Computed values

BLYP run on CaZnPH (#186), (11-20) facet, 7.9 Å film finished: IP = 3.8 eV
GGA-PBEsol run on UPdIn (#157) finished: electronic DOS in a window of about ±0.4 eV centered on the Fermi energy = 2.239 states/eV per atom, spin polarization near E_F = 72.67 %, maximum atom-resolved spin moment = 2.024 μ_B [lab value: UPdIn (P-62m): ordered moment = 1.5 μB (for U)]